Calculated properties

V2HfBaO8 [P-3m1, no. 164]
functional: r²SCAN
calculated direct band gap: 3.54 eV
calculated E_gap with SO coupling: 3.50 eV

PdNi2F6 [P-31m, no. 162]
functional: r2SCAN+U
calculated direct band gap: 2.45 eV

K2MnTe2 [Ibam]
functional: r2SCAN+rVV10
calculated direct band gap: 2.72 eV
calculated E_gap with SO coupling: 2.50 eV

GaSrH5 [Pnma, no. 62]
functional: r²SCAN
calculated direct band gap: 4.06 eV

Ga2Zn3Te6 [C2, no. 5]
functional: r2SCAN+rVV10
calculated direct band gap: 1.17 eV
calculated E_gap with SO coupling: 0.86 eV
experimental value: Ga2Zn3Te6 (alloy, F-43m): band gap 1.53 eV (300 K, handbook value)

melilite-type CoCa2Si2O7
functional: r2SCAN+U
calculated direct band gap: 3.75 eV

NaLiSe [Pnma]
functional: r²SCAN
calculated direct band gap: 3.28 eV

Ag2SiS3 [Cmc21, no. 36]
functional: r²SCAN
calculated direct band gap: 2.14 eV

Pt2SnSe6 [C2/m]
functional: r2SCAN+rVV10
calculated direct band gap: 1.23 eV
calculated E_gap with SO coupling: 0.64 eV

LaCoN3 [P-1]
functional: r²SCAN
calculated direct band gap: 0.62 eV

Ba2InO3Cl [P4/nmm]
functional: r²SCAN
calculated direct band gap: 3.20 eV

Cu2F5 [C2/c, no. 15]
functional: r²SCAN
calculated direct band gap: 0.40 eV

Sb2Se3 [Fdd2, no. 43]
functional: r2SCAN+rVV10
calculated direct band gap: 0.30 eV
calculated E_gap with SO coupling: 0.17 eV
experimental value: Sb2Se3 (Pnma): band gap 1.2 eV (300 K); Sb2Se3 (orthorhombic, Pnma): smallest direct gap 1.17 eV (298 K)

langasite-type Ga5La3GeO14
functional: r²SCAN
calculated direct band gap: 4.18 eV

TlBSe3 [Cc, no. 9]
functional: r²SCAN
calculated direct band gap: 1.67 eV
calculated E_gap with SO coupling: 1.07 eV

TiIn2O5 [Cmcm, no. 63]
functional: r²SCAN
calculated direct band gap: 3.46 eV

Zn2CdMgO4 [I-42m, no. 121]
functional: r²SCAN
calculated direct band gap: 1.33 eV

GaMnLa3Se7 [P63, no. 173]
functional: r2SCAN+rVV10
calculated direct band gap: 2.02 eV

CuGe2P3 [Cc, no. 9]
functional: r²SCAN
calculated direct band gap: 0.61 eV
experimental value: CuGe2P3 (E1, F-43m): optical gap 0.9 eV (powder, 300 K, diffuse reflection)

2H-Ge0.5Si0.5
functional: r²SCAN
calculated direct band gap: 0.79 eV

CaBiO5P [P-1, no. 2]
functional: r²SCAN
calculated direct band gap: 4.24 eV
calculated E_gap with SO coupling: 3.78 eV

MoSr3O6 [C2/m, no. 12]
functional: r²SCAN
calculated direct band gap: 2.81 eV

SiAsSe [Pnna, no. 52]
functional: r2SCAN+rVV10
calculated direct band gap: 2.43 eV

post-perovskite RuCaO3
functional: r²SCAN
calculated direct band gap: 0.42 eV